Calculated properties

1. Rh2RuTa [P4/mmm], Pt_Ru center, 1 of 8 replaced: SevenNet-0 (machine-learned potential) substitution energy -0.99 eV
2. KLiMgO2 [C2/m]: SCAN computed widest gap near the Fermi level 4.174 eV, computed gap between filled and empty levels 4.174 eV
3. AuCuIn4 [P4/mmm]: MACE-MPA-0 (machine-learned potential) lowest optical phonon at the zone centre (negative if imaginary) 57.56 cm⁻¹
4. TiNbCN [C2/m], (001) surface, 15.5 Å film: DFT (PBEsol) work function 3.20 eV
5. Al5Co2 [P63/mmc], Sn_Co center (12-fold site), 1 of 8 replaced: OFR2 (remark: doubtful: it includes the strain energy of another functional's geometry) substitution energy 4.17 eV
6. AgPd8Te2 [C2/m]: r2SCAN meta-GGA computed band gap 0.00 eV
7. Pd3Ti5 [P4/mmm]: DFT (PBEsol) lowest optical phonon at the zone centre (negative if imaginary) 67.67 cm⁻¹
8. CoNbO6Sr2 [Fm-3m], Sn_Co center, 1 of 4 replaced: DFT (PBEsol) (remark: doubtful: two programs disagree under PBEsol) net spin moment of the cell 0.073 μB
9. Hf4AlC2Sb [P-6m2], Sn substituting for Sb, 1 in 4: r2SCAN meta-GGA substitution energy -0.05 eV
10. Ge2Sb2SeTe4 [Cm], (010)-oriented surface, slab thickness = 8.9 Å: DFT (PBEsol) (remark: doubtful: the gap is so narrow that the bands may be crossed or inverted) computed band gap 0.03 eV; vs experiment: Ge2Sb2SeTe4 (alloy, R-3m): band gap = 0.59 eV (film, FTIR reflectance and ellipsometry)
11. CsRbCd2Sb2 [P-3m1], Sn substituting for Sb, 1 in 8: r2SCAN+D3(BJ) (remark: doubtful: the moment doesn't fit the electron count, so bands are partly filled on this k-mesh) computed gap between filled and empty levels 0.000 eV
12. CoGeTi [Pnma], Si_Ge center, 1 of 8 replaced: DFT (PBEsol) substitution energy -0.60 eV
13. C2CrMo3N2 [P3m1], (11-20)-oriented surface, slab thickness = 5.6 Å: r2SCAN meta-GGA density of states within about 0.2 eV of the Fermi level 0.467 states/eV per atom, spin polarisation near the Fermi level 9.63 %
14. CSc3 [R-3m]: HSE06 hybrid DFT computed band gap 0.00 eV
15. Mn5Ni6Pt [Pmmm], neutral V_Ni center (next to 6 Mn, 4 Ni and 2 Pt), 24-atom simulation cell: HSE06 hybrid DFT net spin moment of the cell 48.24 μB, largest spin moment on one atom 4.069 μB
16. BaBiO6Rh [P312], neutral Ba_i center, 27-atom simulation cell, with respect to the elemental phases: DFT (PBEsol) defect formation energy -4.24 eV
17. gamma-H4IN, Br_I center, 1 of 8 replaced: DD-r2SCANH computed widest gap near the Fermi level 6.039 eV, computed gap between filled and empty levels 6.039 eV
18. AgBC4N4 [P-43m], Al substituting for N, 1 in 16: HSE06 hybrid DFT computed widest gap near the Fermi level 2.782 eV, computed gap between filled and empty levels 2.782 eV, net spin moment of the cell 2 μB, largest spin moment on one atom 0.771 μB
19. Ge4MoTi [Pmn21]: DFT (PBEsol) density of states within about 0.4 eV of the Fermi level 0.563 states/eV per atom, energy of mixing from TiGe2 and MoGe2 in the Pnma structure 53.80 meV/atom
20. La2N2Ni [I4/mmm], neutral Ni_N center, 25-atom simulation cell: SG4 density of states within about 0.4 eV of the Fermi level 0.400 states/eV per atom
21. FePt4 [I4/m], (100)-oriented surface, slab thickness = 6.1 Å: HSE06 hybrid DFT density of states within about 0.2 eV of the Fermi level 0.503 states/eV per atom, spin polarisation near the Fermi level -7.84 %, largest spin moment on one atom 3.821 μB
22. Co7Ga [Fm-3m], Zn_Ga center, 1 of 4 replaced: r2SCAN meta-GGA lattice constant a 7.098 Å, mean distance from the doped site to its 12 nearest neighbours 2.503 Å, change in volume per atom -0.064 %
23. Al3As2CuSe2 [P-4m2], S_As center, 1 of 8 replaced: MACE-MPA-0 (machine-learned potential) substitution energy -0.30 eV
24. GaOSc2Y [Cmcm]: DFT-LDA (remark: doubtful: it includes the strain energy of another functional's geometry) energy of mixing from Y3GaO and Sc3GaO in the Cmcm structure 38.81 meV/atom